Formula; Symmetry; System; expt.; Theory; Remark; Result
beta-GaTe; -; nanosheet, 3 monolayers; -; PBE+D3(BJ); -; electron affinity 4.17 eV
zinc-blende InSb; F-43m; -; volume = 34.12 Å³/atom (diffraction); LDA; -; volume 34.0 Å³ per atom
NbW2MoSe8; #25; Cl(Se) center (next to 2 Mo and 1 W), 1 out of 16; -; PBE+D3(BJ); -; "lattice constant a 3.307 Å; lattice constant b 12.50 Å; lattice constant c 5.728 Å; mean distance from the doped site to its 3 nearest neighbours 2.472 Å; change in volume per atom -1.702 %"
FeSe; P4/nmm; Sb substituting for Se, 12.5% Sb; -; LAK; doubtful; density of states within about 0.4 eV of the Fermi level 0.833 states/eV per atom
Zn2SnSiN4; Pc; -; -; r²SCAN; -; "lattice constant a 5.258 Å; lattice constant b 5.551 Å; lattice constant c 8.332 Å; density 5.863 g/cm³; mean distance to the nearest neighbour 1.857 Å; β of the conventional cell 129.0 °"
Al3P2As; #44; (010)-oriented surface, 11.8-Å-thick slab; -; PBE; -; ionization energy 5.38 eV
HfZrO4; #14; (010)-oriented surface, 9.8-Å-thick slab; -; PBEsol; doubtful: it includes the strain energy of another functional's geometry; surface energy 1.27 J/m²
alpha-Sn; Fd-3m; -; -; r²SCAN; -; density of states within about 0.4 eV of the Fermi level 0.049 states/eV per atom